DFT results

Compound & Space group & Case & Functional & Remark & Result & measured \\
\hline
NaLiIr₂O₄ & P2/m & biaxially strained by -1.2% in the (010) plane & PBE & - & conduction-band effective mass 0.99 m0 & - \\
Cs3BiSbBr9 & P3m1 & -2.4% uniaxial strain along [1-100] & PET-OMAD-S (machine-learned potential) & - & volume per atom 37.0 Å³ per atom & - \\
copper aluminum ditelluride (CuAlTe₂) & P3m1 & under 6 GPa pressure & LDA+U & - & computed band gap Eg 0.00 eV & CuAlTe2 (I-42d) at ambient pressure: band gap 2.06 eV \\
rock-salt PbSe & Fm-3m & -1% biaxial strain in the (111) plane & GFN1-xTB (tight binding) & - & strain-induced change in total energy 1.364 meV per atom; average of the two in-plane principal stresses (tension taken as positive) -0.825 GPa & - \\
tantalum pentoxide (Ta₂O₅) & Cmmm & - & PBEsol & - & a 3.839 Å; lattice constant b 13.01 Å; c lattice constant 3.860 Å; D_calc 7.613 g/cc; average distance from each atom to its closest neighbor 1.933 Å & Ta2O5 (α, tetragonal): density 8.53 g/cm³ (X-ray) \\
HfZrTi₂O₈ & C2/m & - & MACE-MPA-0 (machine-learned potential) & - & ΔEf -3.35 eV/atom & - \\
NbNi3 & Pmmn & - & revTPSS & - & density of states N(E) averaged over approximately EF ± 0.2 eV 0.656 states/eV per atom & - \\
InAlSb2 & P-4m2 & -0.5% uniaxial strain along [100] & PBEsol & - & hole conductivity effective mass (directional harmonic mean) 0.080 m0; strain-induced change in total energy 0.168 meV per atom; uniaxial stress (+ tensile, − compressive) -0.334 GPa & - \\
4H-zinc sulfide & - & biaxially strained by +1.2% in the (0001) plane & SevenNet-0 (machine-learned potential) & - & strain-induced change in total energy 2.493 meV per atom; average of the two in-plane principal stresses (tension taken as positive) 1.618 GPa & - \\
MgCdZn₂O₄ & Amm2 & under uniaxial strain of +1.5% in the [010] direction & MACE-MPA-0+D3(BJ) (machine-learned potential) & - & strain-induced change in total energy 0.745 meV per atom; uniaxial stress (+ tensile, − compressive) 1.178 GPa & - \\
ordered Ge₀.₆₂₅Si₀.₃₇₅ & P3m1 & under uniaxial strain of +3.6% in the [11̄00] direction & GFN1-xTB (tight binding) & - & lowest ω_opt(Γ) (< 0 if imaginary) 44.83 cm⁻¹ & - \\
In2AlN2Sb & Pm & - & PBEsol & - & volume per atom 18.9 Å³ per atom & - \\
LaLuAl₂O₆ & Pmma & Pmma ordering, 67% unlike pairs & r2SCAN+rVV10 & doubtful: it includes the strain energy of another functional's geometry & total energy with respect to the Imm2-ordered phase 12.62 meV per atom & - \\
CuZn₅O₆ & P3m1 & - & PBE & - & D_calc 5.469 g/cc; average distance from each atom to its closest neighbor 1.992 Å; a 3.276 Å; c lattice constant 15.89 Å; mean bond length between the Cu site and its 4 nearest neighbours 1.993 Å & - \\
Tl₂MnGeTe₄ & I4̄2m & biaxially strained by +1.2% in the (001) plane & PBEsol & - & a 8.386 Å; c lattice constant 6.717 Å; D_calc 7.360 g/cc; average distance from each atom to its closest neighbor 2.820 Å; d_min(Mn–first shell) 2.695 Å; distance from Mn to its farthest first-shell neighbor 2.695 Å & unstrained Tl2MnGeTe4 (I-42m): a = 8.399, c = 6.963 Å \\
EuV₆Sn₆ & P6/mmm & - & PBE+U & - & net spin moment 0.53 μB/atom & - \\
PtCu₂Al & C2/m & - & PBE & - & a 9.193 Å; lattice constant b 2.801 Å; c lattice constant 4.380 Å; D_calc 10.68 g/cc; average distance from each atom to its closest neighbor 2.593 Å; β angle of the conventional unit cell 105.6 deg & - \\
titanium trifluoride (TiF₃) & - & 2D sheet, -2% equibiaxial in-plane strain & MACE-MPA-0 (machine-learned potential) & - & strain-induced change in total energy 0.824 meV per atom; mean normal membrane stress (tension positive) -0.268 N/m & - \\
TiSi₂N₄ & I4̄2d & - & GFN1-xTB (tight binding) & - & volume per atom 10.3 Å³ per atom & - \\
Sc3BSn & Pm-3m & +1% uniaxial strain along [111] & PBE & - & strain-induced change in total energy 0.867 meV per atom; uniaxial stress (+ tensile, − compressive) 1.431 GPa & - \\
CdGaSe2Br & P2/m & - & PBEsol & - & a 4.483 Å; lattice constant b 3.683 Å; c lattice constant 8.080 Å; D_calc 5.299 g/cc; average distance from each atom to its closest neighbor 2.601 Å; β angle of the conventional unit cell 99.44 deg & - \\
anatase-type tin dioxide & I4₁/amd & - & PBEsol & - & computed lowest direct band-gap energy E_dir 1.986 eV & SnO2 (P42/mnm): band gap 3.6 eV (bulk) \\
ordered ZnS₀.₅Se₀.₅ & P4̄m2 & - & HSE06@PBE & - & computed band gap Eg 2.51 eV & - \\
HfSnSSe₃ & P3m1 & biaxially strained by -1% in the (0001) plane & PBE+D3(BJ) & - & volume per atom 23.8 Å³ per atom & - \\